Computed values

Calculations on Ba<sub>8</sub>Bi<sub>15</sub>O<sub>48</sub>Ta (space group No. 149) with r2SCAN yield a cell volume per atom of 17 Å3/atom.
With r2SCANh, we obtain for Mo<sub>2</sub>O<sub>8</sub>Zr (space group No. 15) a formation energy from the elements of -2.5 eV per atom.
With RPBE, we obtain for Cu<sub>2</sub>GeSeTe<sub>2</sub> (space group No. 44) (remark: −3.36 eV on another face) a DFT-RPBE adsorption energy of atomic hydrogen minus that of OOH of -3.77 eV.
Calculations on Ca<sub>3</sub>Co<sub>4</sub>Ga<sub>4</sub> (space group No. 217) with r2SCAN yield a K<sub>0</sub> of 75 GPa.
Calculations on inverse Heusler CoFe<sub>2</sub>Si (space group No. 216) with PBEsol yield a formation energy from the elements of -0.4 eV per atom.
Calculations on Ag<sub>7</sub>AuPd<sub>4</sub> (space group No. 2) with r2SCAN+rVV10 yield a K<sub>0</sub> of 142 GPa.
Calculations on Ga<sub>20</sub>MoO<sub>48</sub>Sc<sub>11</sub> (space group No. 22) with r2SCAN yield a shear modulus G of 86 GPa and a Young's modulus E of 222 GPa.
With r2SCAN+rVV10, we obtain for the (211) chalcopyrite AlCuS<sub>2</sub> surface (space group No. 122) an E<sub>surf</sub> of 1.0 J/m2.
Calculations on a dilute S solute in Zr2Al3C4 (space group P63/mmc) with r2SCAN yield an E<sub>sol</sub>(S_C) of -0.94 eV, a C-site substitutional solution enthalpy of S at solute saturation of 1.34 eV and a ΔV per S-for-C substitution of 11.0 Å³.
Calculations on YScIn (space group P63/mmc) with r2SCAN+rVV10 yield a K<sub>0</sub> of 64 GPa.
Experiment gives InPS4 (I-4) a band gap of 3.44 eV. With r2SCAN+rVV10, we obtain for InPS<sub>4</sub> (space group No. 82) a theoretical energy gap of 2.8 eV.
In the lab, BaBiO3 (C2/m) shows a volume of 16.35 Å³/atom (diffraction). Calculations on monoclinic BaBiO3 (space group C2/m) with r2SCAN yield a cell volume per atom of 17 Å3/atom.
Measurements on NbN (NaCl type, Fm-3m) find a density of 8.4 g/cm³ and a cohesive energy of 7.49 eV per atom. Calculations on WC-type NbN (space group P-6m2) with r2SCAN yield a ρ<sub>calc</sub> of 8.17 g cm⁻³, an energy relative to competing phases of 6 meV per atom, a cohesive energy per atom of 6.94 eV per atom and an electronic density of states at the Fermi level N(E<sub>F</sub>) of 0.08 per eV per atom.
Calculations on the (201) Ba<sub>2</sub>S<sub>8</sub>Sn<sub>3</sub> surface (space group No. 12) with r2SCAN yield an E<sub>surf</sub> of 0.3 J/m2.
Calculations on the (001) surface of LuScSi (space group I4/mmm) with r2SCAN yield an E<sub>surf</sub> of 1.1 J/m2.
With r2SCAN, we obtain for Ti4Zn2O (space group C2/m) a K<sub>0</sub> of 138 GPa.